How well do first-principles methods describe C22H14N2 (P-1)?

Volume. Calculations give 10.47 Å³/atom with r2SCAN+rVV10. Measurements give 11.31 Å³/atom (173 K, diffraction).